Simulation summary

Q: What does PET-OMat-S+D3(BJ) (machine-learned potential) give for ordered In0.4Ga0.6Sb (I-4m2) ((001) plane strained biaxially by +2.4%)?
A: The atomic volume is 31.8 A^3/atom.

Q: What does PBE+D3(BJ) give for ordered Sb2S1.5Se1.5 (P21/m) ((001) plane strained biaxially by +0.5%)?
A: The atomic volume is 25.1 A^3/atom.

Q: What does rev-vdW-DF2 give for PbWS2Te2 (P3m1)?
A: The atomic volume is 24.1 A^3/atom.

Q: What does PBE+U give for Sn2MnRb2O6 (C2221)?
A: The atomic volume is 20.5 A^3/atom.

Q: What does PET-MAD-S 1.6 (machine-learned potential) give for AuSbBiBr (P3m1) (at 2 GPa)?
A: The atomic volume is 27.2 A^3/atom.

Task: estimate the r2SCAN+D4 result for ordered CuIn0.5Ga0.5O2 (P2/m).
Answer: atomic volume 12.2 A^3/atom

Task: estimate the DFT-r2SCAN result for SnSi2O6 (C2).
Answer: atomic volume 14.0 A^3/atom

Task: estimate the DFT-PBE result for ordered Mo0.5W0.5 (P4/mmm).
Answer: atomic volume 16.2 A^3/atom

Q: What does DFT-PBE give for Sn9Co2Pr (P6/mmm)?
A: The atomic volume is 24.9 A^3/atom.

Q: What does PET-MAD-S 1.6 (machine-learned potential) give for InGaNAs (R3m) (+2.4% biaxial strain in the (0001) plane)?
A: The atomic volume is 19.6 A^3/atom.

Q: What does rev-vdW-DF2 give for W3MoS8 (P-6m2)?
A: The atomic volume is 17.9 A^3/atom.

In experiments on BaSe (Fm-3m), the volume is 35.94 Å³/atom (diffraction).
Q: What does PBE+D3(BJ) give for rock-salt BaSe (Fm-3m)?
A: The atomic volume is 35.8 A^3/atom.